[r²SCAN+rVV10] Gd6FeBi2 (P-62m): on-site magnetic moment m_Fe = -2.78 Bohr magnetons, on-site magnetic moment m_Bi = -0.09 Bohr magnetons
[r²SCAN+U] Cs3SrPu2Cl9 (P-3m1): on-site magnetic moment m_Pu = 5.46 Bohr magnetons
[DFT (r2SCAN)] Hg2IrF8 (C2/m): on-site magnetic moment m_Ir = 0.50 Bohr magnetons
[DFT (r2SCAN)] BaNiTiS3 (Cmcm): on-site magnetic moment m_Ni = -0.13 Bohr magnetons, on-site magnetic moment m_Ti = 0.21 Bohr magnetons
[DFT (r2SCAN)] La2Rh2O7 (Fd-3m): on-site magnetic moment m_Rh = 0.54 Bohr magnetons
[DFT (r2SCAN)] YTiIr2 (Fm-3m): on-site magnetic moment m_Ti = 0.10 Bohr magnetons, on-site magnetic moment m_Ir = 0.28 Bohr magnetons
[r²SCAN+rVV10] CuSnH2F8 (P-1): on-site magnetic moment m_Cu = 0.78 Bohr magnetons
[r²SCAN+U] Na4BaCu3F12 (Im-3): on-site magnetic moment m_Cu = 0.78 Bohr magnetons, on-site magnetic moment m_F = 0.05 Bohr magnetons
[DFT (r2SCAN)] Tl2MnTi2S6 (C2/m): on-site magnetic moment m_Mn = 4.21 Bohr magnetons, on-site magnetic moment m_Ti = 0.15 Bohr magnetons
[r²SCAN+U] usovite-type Ba2CaCuV2F14: on-site magnetic moment m_Cu = -0.74 Bohr magnetons, on-site magnetic moment m_V = 1.50 Bohr magnetons
[DFT (r2SCAN)] Na3CeY2S6 (C2/m): on-site magnetic moment m_Ce = 0.99 Bohr magnetons
[r²SCAN+rVV10] CsKPuBr6 (P-31c): on-site magnetic moment m_Pu = 4.00 Bohr magnetons, on-site magnetic moment m_Br = -0.03 Bohr magnetons
[DFT (r2SCAN)] Eu2GdSbO6 (I4/m): on-site magnetic moment m_Eu = 6.79 Bohr magnetons, on-site magnetic moment m_Gd = 6.83 Bohr magnetons
[DFT (r2SCAN)] NiRh9Pt2 (P4/mmm): on-site magnetic moment m_Ni = 1.06 Bohr magnetons, on-site magnetic moment m_Pt = 0.08 Bohr magnetons
[r²SCAN+U] MgNiTiO(PO4)2 (Pnma): on-site magnetic moment m_Ni = 1.72 Bohr magnetons
[DFT (r2SCAN)] NaCuGaF6 (P-31c): on-site magnetic moment m_Cu = 0.79 Bohr magnetons
[r²SCAN+U] Na2VO(SO4)2 (P212121): on-site magnetic moment m_V = 0.73 Bohr magnetons
[DFT (r2SCAN)] TiNi9Zn2 (P4/mmm): on-site magnetic moment m_Ti = -0.16 Bohr magnetons
[DFT (r2SCAN)] BaIrTeO6 (P312): on-site magnetic moment m_Ir = 0.46 Bohr magnetons
[DFT (r2SCAN)] CoNi (P-3m1): on-site magnetic moment m_Co = 1.92 Bohr magnetons, on-site magnetic moment m_Ni = 0.80 Bohr magnetons [measured: CoNi (alloy, Fm-3m): ordered moment = 1.8 μB (for Co, neutron diffuse scattering); CoNi (Fm-3m): ordered moment = 0.6 μB (for Ni, neutron diffraction)]
[r²SCAN+U] K2TlPuF6 (P2_1/c): on-site magnetic moment m_Pu = 4.37 Bohr magnetons
[DFT (r2SCAN)] Ti2Co3Al (Cmmm): on-site magnetic moment m_Ti = -0.33 Bohr magnetons, on-site magnetic moment m_Al = -0.03 Bohr magnetons
[r²SCAN+rVV10] Cs2NbBr6 (Fm-3m): on-site magnetic moment m_Nb = 0.70 Bohr magnetons
[DFT (r2SCAN)] FeSn3 (I4_1/acd): on-site magnetic moment m_Fe = 2.48 Bohr magnetons
[DFT (r2SCAN)] Na3Cr3TiSe8 (R-3m): on-site magnetic moment m_Cr = 2.92 Bohr magnetons, on-site magnetic moment m_Ti = 0.08 Bohr magnetons
[r²SCAN+U] Tl3WF6 (C2/m): on-site magnetic moment m_W = 1.50 Bohr magnetons
[r²SCAN+U+rVV10] NiFeCl6 (C2/m): on-site magnetic moment m_Ni = -1.65 Bohr magnetons, on-site magnetic moment m_Fe = 4.03 Bohr magnetons
[DFT (r2SCAN)] Zr6NiZn2 (P-62m): on-site magnetic moment m_Ni = 0.05 Bohr magnetons
[DFT (r2SCAN)] GdFe6Ga6 (Immm): on-site magnetic moment m_Gd = -7.20 Bohr magnetons
[DFT (r2SCAN)] VNi7 (Fm-3m): on-site magnetic moment m_V = -0.57 Bohr magnetons
[DFT (r2SCAN)] Fe19GaN5 (P4/m): on-site magnetic moment m_Ga = -0.14 Bohr magnetons
[DFT (r2SCAN)] CsBiCuF6 (P1): on-site magnetic moment m_Cu = 0.76 Bohr magnetons